Simulation summary

Li₂CdSiTe₄ in I4̄, +2.25% [100]/[001] shear strain
functional: HSE
calculated band gap: 2.37 eV

KLaC₂O₆ in Cm, ε_biax = +3% in the (001) plane
functional: AM05
calculated band gap: 3.90 eV

BiSbAs2O10 in P-1, +1% biaxial strain in the (100) plane
functional: HSE06@PBE
calculated band gap: 2.30 eV

TiV₂NbO₈ in Pm, ε_biax = +1% in the (010) plane
functional: GGA-PBEsol
calculated band gap: 0.00 eV

smithsonite (ZnCO₃) in R3̄c, ε_biax = -1% in the (101̄0) plane
functional: GGA-PBE
calculated band gap: 3.63 eV

Mg₃SSeTe in P3m1, under 1 GPa
functional: MS2
calculated band gap: 2.06 eV

CuPt-type InAlP₂, under 0.5 GPa
functional: WC
calculated band gap: 1.25 eV
experimental value: Al0.5In0.5P (alloy, F-43m): smallest direct gap = 2.69 eV (film, 5 K)

Zn₂SiO₄-II, biaxially strained by +1.5% in the (001) plane, cell otherwise fixed
functional: GGA-PBE
calculated band gap: 2.47 eV
experimental value: unstrained Zn2SiO4 (willemite, R-3): band gap = 5.4 eV

CsCdClI₂ in Pmmm, ε_biax = +1% in the (010) plane
functional: r2SCAN+D3(BJ)
calculated band gap: 2.19 eV

MgSnSb₂ in Ima2
functional: HSEsol
calculated band gap: 0.00 eV

m-HfO₂, +5.4% [100]/[010] shear strain
functional: GGA-PBE
calculated band gap: 4.03 eV
experimental value: unstrained HfO2 (monoclinic, P21/c): band gap = 5.8 eV

Li₃SI in R3
functional: PBE+D3(BJ)
calculated band gap: 3.50 eV

In₂Ga₂SSe₃ in P3m1, ε_biax = -1.2% in the (0001) plane
functional: HSE06@PBE
calculated band gap: 1.48 eV

W₂CoPt in Pmm2, under 4 GPa
functional: GGA-PBEsol
calculated band gap: 0.00 eV

CdNiS₂ in Fd3̄m
functional: HSE
calculated band gap: 0.00 eV

Al₄P₃As in Amm2, ε_biax = -3.6% in the (001) plane
functional: PBE0@PBE
calculated band gap: 2.25 eV

AgNO₃ in R3m, in the unit cell of KNO₃
functional: GW (G0W0@PBE)
calculated band gap: 4.25 eV

GaAl2PAs2 in P3m1, -0.75% uniaxial strain along [0001]
functional: GW (G0W0@PBE)
calculated band gap: 1.81 eV

In₂GaP₃ in I4̄m2
functional: rSCAN
calculated band gap: 1.03 eV

ZrPbS in P4/nmm
functional: LDA
calculated band gap: 0.00 eV

alpha-Si3N4 in P31c
functional: PBE0@PBE
calculated band gap: 6.80 eV
experimental value: optical gap = 5.6 eV (powder, diffuse reflectance edge)

W₄S₃Se₃Te₂ in P3m1
functional: HSE
calculated band gap: 0.90 eV

Sc₄YN₅ in C2/m
functional: PBEsol0
calculated band gap: 1.55 eV

SnAs₂Se₄, two-dimensional structure, in the unit cell of SnSc₂Se₄
functional: HSE
calculated band gap: 0.45 eV

MoSSe in P6̄m2, +1% axial strain along [0001] at fixed cross-section
functional: GW (G0W0@PBE)
calculated band gap: 1.13 eV
experimental value: MoSSe (P3m1): optical gap = 1.78 eV (film, 1 layer, 0 K, photoluminescence of the neutral exciton)

Cs₂Tl₂Br₃Cl₃ in Fmm2, [010] axis strained uniaxially by +0.8%
functional: r2SCAN0
calculated band gap: 2.19 eV

ScCu₃Se₃ in R3̄, ε_biax = +3% in the (0001) plane
functional: r2SCAN+rVV10
calculated band gap: 1.14 eV

HgZn₂SeTe₂ in P3m1, ε_biax = +4.5% in the (101̄0) plane
functional: r2SCANh
calculated band gap: 0.62 eV

SiGe in P3m1, +1.5% [11̄00]/[0001] shear strain
functional: HSE06@PBE
remark: doubtful: the k-points may have missed a band edge, or a crossing of bands
calculated band gap: 0.85 eV
experimental value: Si0.5Ge0.5 (alloy, amorphous): optical gap = 1.45 eV (film, hydrogenated a-Si,Ge:H, about 50 at.% Ge, glow discharge, Tauc plot)

cubic CaSnO₃
functional: GGA-PBE
calculated band gap: 1.35 eV
experimental value: CaSnO3 (Pnma): band gap = 4.4 eV (powder, diffuse reflectance)

Si₂CO₆ in C2, ε_biax = -1.5% in the (001) plane
functional: GLLB-SC
calculated band gap: 10.39 eV

Sn₄C₃Ge in P3m1
functional: revPBE
calculated band gap: 0.00 eV